Calculated properties

compound & symmetry & case & functional & remark & result & expt. \\
\hline
rutile vanadium dioxide & P4_2/mnm & - & DFT (r2SCAN) & - & cell length a 4.540 angstrom; c 2.831 angstrom; calculated density 4.722 g cm⁻³; mean nearest-neighbour distance 1.910 angstrom; shortest bond length from V to its first coordination sphere 1.910 angstrom; d_max from V to its first coordination shell 1.928 angstrom & a = 4.53, c = 2.869 Å (VO2 (R), rutile, polycrystal), density = 4.65 g/cm³ (tetragonal, theoretical density) \\
Mo5Cr & C2/m & ε_[010] = -0.5%, uniaxial & DFT (r2SCAN) & - & cell length a 9.835 angstrom; length of lattice vector b 3.096 angstrom; c 6.221 angstrom; calculated density 9.824 g cm⁻³; mean nearest-neighbour distance 2.666 angstrom; shortest bond length from Cr to its first coordination sphere 2.657 angstrom & - \\
V6CrGe & R-3 & - & DFT (r2SCAN) & - & cell length a 6.656 angstrom; c 8.155 angstrom; calculated density 6.851 g cm⁻³; mean nearest-neighbour distance 2.367 angstrom & - \\
Pb3Be3S2Se4 & Cm & ε_[010] = -0.75%, uniaxial & DFT (r2SCAN) & - & cell length a 15.24 angstrom; length of lattice vector b 3.811 angstrom; c 10.35 angstrom; calculated density 5.682 g cm⁻³; mean nearest-neighbour distance 2.333 angstrom; shortest bond length from Pb to its first coordination sphere 2.682 angstrom & - \\
Ti2PtAl3 & Cmmm & - & DFT (r2SCAN) & - & cell length a 3.811 angstrom; length of lattice vector b 12.05 angstrom; c 4.009 angstrom; calculated density 6.706 g cm⁻³; mean nearest-neighbour distance 2.743 angstrom & - \\
Sc4PdPt2Ga & R-3m & ε_[0001] = -0.75%, uniaxial & DFT (r2SCAN) & - & cell length a 4.679 angstrom; c 22.71 angstrom; calculated density 8.632 g cm⁻³; mean nearest-neighbour distance 2.823 angstrom; shortest bond length from Sc to its first coordination sphere 2.789 angstrom; d_max from Sc to its first coordination shell 3.293 angstrom & - \\
GeBiSbTe4 & Cm & biaxially strained by -3.6% in the (100) plane & r²SCAN+rVV10 & - & cell length a 29.74 angstrom; length of lattice vector b 4.110 angstrom; c 7.132 angstrom; calculated density 6.983 g cm⁻³; mean nearest-neighbour distance 2.948 angstrom; shortest bond length from Sb to its first coordination sphere 2.950 angstrom & - \\
RuIrNi3Al5 & P4mm & biaxially strained by +1% in the (001) plane & DFT (r2SCAN) & - & cell length a 2.971 angstrom; c 14.16 angstrom; calculated density 8.025 g cm⁻³; mean nearest-neighbour distance 2.517 angstrom; shortest bond length from Ni to its first coordination sphere 2.490 angstrom; d_max from Ni to its first coordination shell 2.971 angstrom & - \\
cubic magnesium peroxide & - & - & hybrid DFT (HSE06) & - & cell length a 4.831 angstrom; calculated density 3.316 g cm⁻³; mean nearest-neighbour distance 1.672 angstrom & density = 3.3 g/cm³; MgO2 (Pa-3): a = 4.839 Å (nanostructure, powder XRD matched to a JCPDF card) \\
MgZn2Te3 & I-4m2 & - & DFT (PBEsol) & - & cell length a 4.363 angstrom; c 18.73 angstrom; calculated density 5.009 g cm⁻³; mean nearest-neighbour distance 2.663 angstrom & - \\
U2RuGa8 & P4/mmm & - & DFT (PBEsol) & not the ground state & cell length a 4.245 angstrom; c 10.87 angstrom; calculated density 9.623 g cm⁻³; mean nearest-neighbour distance 2.745 angstrom; shortest bond length from U to its first coordination sphere 2.923 angstrom; d_max from U to its first coordination shell 3.355 angstrom & a = 4.293, c = 11.059 Å (diffraction) \\
C10H8Br2Fe & P21 & - & r²SCAN+D3(BJ) & - & cell length a 6.220 angstrom; length of lattice vector b 10.00 angstrom; c 7.801 angstrom; calculated density 2.376 g cm⁻³; mean nearest-neighbour distance 1.233 angstrom; β (conventional cell) 98.11 deg & a = 6.229, b = 10.024, c = 7.835 Å (single crystal, 100 K, single-crystal X-ray diffraction, on the paper's own axes) \\